Calculated properties

Compound  Symmetry  System  Theory  Remark  Result  experiment
Mg3CdZn2O6  P3m1  +1% uniaxial strain along [11-20]  PBE  -  harmonic average of the effective mass of holes over crystal directions 0.829 m0; energy difference ΔE with respect to the unstrained lattice 0.389 meV/atom; longitudinal stress in uniaxial tension (+) or compression (−) 1.050 GPa  -
HgBe3S3Se  P3m1  -  PET-OMat-S+D3(BJ) (machine-learned potential)  -  modulus of rigidity (Hill average) 42.53 GPa; E_Hill 108.1 GPa; C11 126.0 GPa; C12 47.53 GPa; C13 44.02 GPa; C33 194.3 GPa  -
Sn₄Ni₃Ir  R3m, no. 160  -  PBE  -  density of states within about 0.2 eV of the Fermi energy 0.465 states/eV per atom  -
InCuCs₂I₆  Fm3̄m, no. 225  at 2 GPa  PBE  without LO-TO splitting  maximum zone-center phonon frequency (no LO-TO splitting) 131 cm^-1  -
TaGaAs₂Br₂  Pm, no. 6  at 0.5 GPa  rev-vdW-DF2  -  calculated min. direct gap 0.710 eV  -
rocksalt rubidium hydride  -  -3% biaxial strain in the (001) plane  mBJ  -  harmonic average of the effective mass of holes over crystal directions 1.422 m0  -
silver orthovanadate  C2/c, no. 15  -1.5% biaxial strain in the (001) plane  r²SCAN  -  cell length a 9.921 Å; lattice constant b 4.913 Å; lattice parameter c 10.36 Å; crystal density 6.380 g/cc; mean nearest-neighbor separation 1.910 Å; minimum distance from O to its nearest neighbors 1.730 Å  Ag3VO4 (C2/c): a = 10.188, b = 4.975, c = 10.201 Å (single crystal, 153 K, single-crystal X-ray diffraction, on the paper's own axes)
Y4MgZnS8  F-43m  +0.75% uniaxial strain along [111]  MACE-MPA-0 (machine-learned potential)  -  energy difference ΔE with respect to the unstrained lattice 0.313 meV/atom; longitudinal stress in uniaxial tension (+) or compression (−) 0.550 GPa  -
ordered Ga₀.₂Al₀.₈As  R3m, no. 160  +2.4% biaxial strain in the (0001) plane  PBE  -  calculated Eg 0.68 eV  -
BiLiH₆  R3̄, no. 148  -  PBEsol  -  crystal density 4.709 g/cc; mean nearest-neighbor separation 1.923 Å; cell length a 4.584 Å; lattice parameter c 12.90 Å; average H-site bond length (2 nearest neighbors) 1.923 Å  -
CdGa5P4  R3m  -  LDA  -  crystal density 4.693 g/cc; mean nearest-neighbor separation 2.345 Å; cell length a 3.768 Å; lattice parameter c 50.51 Å; average Cd-site bond length (4 nearest neighbors) 2.708 Å  -
Al₄N₃F₃  C2, no. 5  -  GW (G0W0@PBEsol)  -  calculated Eg 4.88 eV  -